r²SCAN gives the MnCo2(0001) surface (P-3m1, trigonal) (film thickness 17.6 Å) (remark: doubtful) a work function of 4.80 eV.

PBE+D3(BJ) predicts that the fcc copper(1 1 0) surface (film thickness 8.8 Å) has a theoretical band gap of 0.00 eV. When bulk Cu (Fm-3m) is measured, the band gap is 0 eV (a metal, no gap).

GGA-PBE predicts that the neutral V_{Si} defect in Sr2Ni2SiGe (Pmm2, orthorhombic) (calculated in a cell of 24 atoms) has a density of states within about 0.4 eV of the Fermi level of 0.752 states/eV per atom.

GGA-PBE predicts that LaYAl2O6 (P4/mmm, tetragonal) has an energy of mixing from LaAlO3 and YAlO3 in the Pm-3m structure of 4.083 meV/atom.